Q: What does r2SCAN give for Ag2GeLaSn (space group I4mm)?
A: The density of states within about 0.2 eV of the Fermi level is 0.235 states/eV per atom, the Drude plasma energy (mean over directions) is 3.986 eV, the Drude plasma energy (in the basal plane) is 4.170 eV, the Drude plasma energy (along c) is 3.591 eV, the resistivity times mean free path, ρλ (mean over directions) is 24.71 10⁻¹⁶ Ω m² and the resistivity times mean free path, ρλ (in the basal plane) is 24.21 10⁻¹⁶ Ω m².

Task: estimate the PBEsol result for Al3NbTi2 (space group P-3m1).
Answer: density of states within about 0.2 eV of the Fermi level 0.655 states/eV per atom, shear modulus (Hill average) 56.14 GPa, Young's modulus (Hill average) 146.2 GPa, elastic constant C11 214.1 GPa, elastic constant C12 121.0 GPa and elastic constant C13 38.48 GPa

Q: What does r²SCAN+rVV10 give for ordered Si0.75Sn0.25 (space group I4/mmm)?
A: The density of states within about 0.2 eV of the Fermi level is 0.476 states/eV per atom and the mean Fermi velocity is 14.29 10⁵ m/s.

Task: estimate the LDA result for MgPt2Ti (space group P4/mmm).
Answer: density of states within about 0.2 eV of the Fermi level 0.642 states/eV per atom and largest spin moment on one atom 0.000 μB

Q: What does LAK give for As2La3Te (space group Immm)?
A: The density of states within about 0.2 eV of the Fermi level is 0.320 states/eV per atom.

Q: What does HSE06 give for CuLa2 (space group P-3m1)?
A: The density of states within about 0.2 eV of the Fermi level is 0.693 states/eV per atom, the shear modulus (Hill average) is 9.74 GPa, the Young's modulus (Hill average) is 26.49 GPa, the elastic constant C11 is 47.55 GPa, the elastic constant C12 is 22.93 GPa and the elastic constant C13 is 20.39 GPa.

Task: estimate the LDA result for Mn2RuSi (space group F-43m) (remark: doubtful).
Answer: density of states within about 0.2 eV of the Fermi level 0.411 states/eV per atom, mean Fermi velocity 2.127 10⁵ m/s, spin polarisation near the Fermi level 92.35 % and largest spin moment on one atom 2.772 μB

Q: What does optPBE-vdW give for AuSiSr (space group P-6m2)?
A: The density of states within about 0.2 eV of the Fermi level is 0.549 states/eV per atom, the mean Fermi velocity is 5.388 10⁵ m/s, the shear modulus (Hill average) is 28.23 GPa, the Young's modulus (Hill average) is 73.28 GPa, the elastic constant C11 is 118.1 GPa and the elastic constant C12 is 54.04 GPa.

Q: What does vdW-DF3-opt2 give for Ga2LaNi4Zr (space group P-6m2)?
A: The density of states within about 0.2 eV of the Fermi level is 0.746 states/eV per atom.

Q: What does PBEsol give for CuPtSn2Sr (space group I-4m2)?
A: The density of states within about 0.2 eV of the Fermi level is 0.470 states/eV per atom, the Drude plasma energy (mean over directions) is 5.392 eV, the Drude plasma energy (in the basal plane) is 5.296 eV, the Drude plasma energy (along c) is 5.578 eV, the resistivity times mean free path, ρλ (mean over directions) is 12.98 10⁻¹⁶ Ω m² and the resistivity times mean free path, ρλ (in the basal plane) is 12.58 10⁻¹⁶ Ω m².

Task: estimate the LDA result for AsAuO2Ti4 (space group P-6m2).
Answer: density of states within about 0.2 eV of the Fermi level 0.442 states/eV per atom

Task: estimate the LDA result for Te2Ti (space group P63mc).
Answer: density of states within about 0.2 eV of the Fermi level 0.515 states/eV per atom

Q: What does r²SCAN+SOC give for IrNbTa2 (space group P4/mmm)?
A: The density of states within about 0.2 eV of the Fermi level is 0.627 states/eV per atom and the mean Fermi velocity is 4.166 10⁵ m/s.

Task: estimate the MVS result for NiSi (space group P213) (at the lattice parameters of NiGe) (remark: doubtful: the average over energy may be far from the value at the Fermi level itself, and can even change the other way).
Answer: density of states within about 0.2 eV of the Fermi level 0.370 states/eV per atom

Q: What does PBEsol give for BBeZn (space group F-43m)?
A: The density of states within about 0.2 eV of the Fermi level is 0.266 states/eV per atom, the mean Fermi velocity is 9.918 10⁵ m/s, the shear modulus (Hill average) is 92.75 GPa, the Young's modulus (Hill average) is 228.7 GPa, the elastic constant C11 is 261.8 GPa and the elastic constant C12 is 83.22 GPa.

Q: What does HISS give for Zr2InAl (space group P4/mmm) (+1% biaxial strain in the (100) plane, other dimensions held)?
A: The density of states within about 0.2 eV of the Fermi level is 0.473 states/eV per atom, the mean Fermi velocity is 5.568 10⁵ m/s, the energy relative to the unstrained cell is 3.451 meV/atom and the mean in-plane stress, positive in tension is 2.620 GPa.

Q: What does HISS give for Ca2Ga3 (space group Immm) (at the lattice parameters of Ca2Al3)?
A: The density of states within about 0.2 eV of the Fermi level is 0.447 states/eV per atom.

Task: estimate the AM05+SOC result for Ba2ScSr (space group F-43m).
Answer: density of states within about 0.2 eV of the Fermi level 1.524 states/eV per atom and mean Fermi velocity 1.758 10⁵ m/s

Task: estimate the r2SCAN result for Cu2SeSnTe3Zn (space group Cm) (+1% equibiaxial strain in (001)).
Answer: density of states within about 0.2 eV of the Fermi level 0.055 states/eV per atom, energy relative to the unstrained cell 1.109 meV/atom and mean in-plane stress, positive in tension 0.642 GPa

Q: What does LDA give for Lu3TeS2 (space group P-3m1)?
A: The density of states within about 0.2 eV of the Fermi level is 0.512 states/eV per atom.

Task: estimate the rSCAN result for PdTe2 (space group P-3m1) (+2% uniaxial strain along [11-20], other dimensions held).
Answer: density of states within about 0.2 eV of the Fermi level 0.458 states/eV per atom and mean Fermi velocity 6.386 10⁵ m/s

Task: estimate the HSE06 result for AgBrCaI5 (space group P1) (at the lattice parameters of SrAgI5Br) (remark: doubtful: the average over energy may be far from the value at the Fermi level itself, and can even change the other way).
Answer: density of states within about 0.2 eV of the Fermi level 0.596 states/eV per atom

Q: What does TPSS give for MgSe3Sn2 (space group P-3m1)?
A: The density of states within about 0.2 eV of the Fermi level is 0.031 states/eV per atom.

Task: estimate the r2SCAN result for Pb5C3Ge2 (space group I-4m2) (remark: doubtful).
Answer: density of states within about 0.2 eV of the Fermi level 0.140 states/eV per atom

Q: What does HSE06 give for Al4Cu2Rh (space group R-3m)?
A: The density of states within about 0.2 eV of the Fermi level is 0.369 states/eV per atom.

Experiment gives unstrained Fe3Sn (P63/mmc) an ordered moment of 2.2 μB (for Fe, saturation magnetisation).
Task: estimate the PBEsol result for D019 Fe3Sn (+1.2% equibiaxial strain in (0001)).
Answer: density of states within about 0.2 eV of the Fermi level 0.655 states/eV per atom, spin polarisation near the Fermi level -0.99 %, largest spin moment on one atom 2.275 μB, energy relative to the unstrained cell 2.575 meV/atom and mean in-plane stress, positive in tension 2.476 GPa

Q: What does optPBE-vdW give for AlCuPtRu (space group P42/mmc)?
A: The density of states within about 0.2 eV of the Fermi level is 0.949 states/eV per atom, the spin polarisation near the Fermi level is -13.35 % and the largest spin moment on one atom is 0.394 μB.

Task: estimate the LDA result for ScRuNiAl (space group F-43m).
Answer: density of states within about 0.2 eV of the Fermi level 0.270 states/eV per atom and mean Fermi velocity 3.524 10⁵ m/s

Task: estimate the HSE06 result for Al2FeMn (space group P4/mmm) (-1% equibiaxial strain in (100)).
Answer: density of states within about 0.2 eV of the Fermi level 0.316 states/eV per atom, spin polarisation near the Fermi level -40.80 %, largest spin moment on one atom 3.665 μB, energy relative to the unstrained cell -14.01 meV/atom and mean in-plane stress, positive in tension 0.739 GPa

Task: estimate the PBEsol result for AgSi (space group Immm).
Answer: density of states within about 0.2 eV of the Fermi level 0.306 states/eV per atom and mean Fermi velocity 7.081 10⁵ m/s

Task: estimate the LDA (VWN) result for MoB3 (space group R-3m) (+1.6% biaxial strain in the (0001) plane).
Answer: density of states within about 0.2 eV of the Fermi level 0.119 states/eV per atom

Q: What does HSE06 give for Pd5Ge2Si3 (space group P4/mmm)?
A: The density of states within about 0.2 eV of the Fermi level is 0.360 states/eV per atom.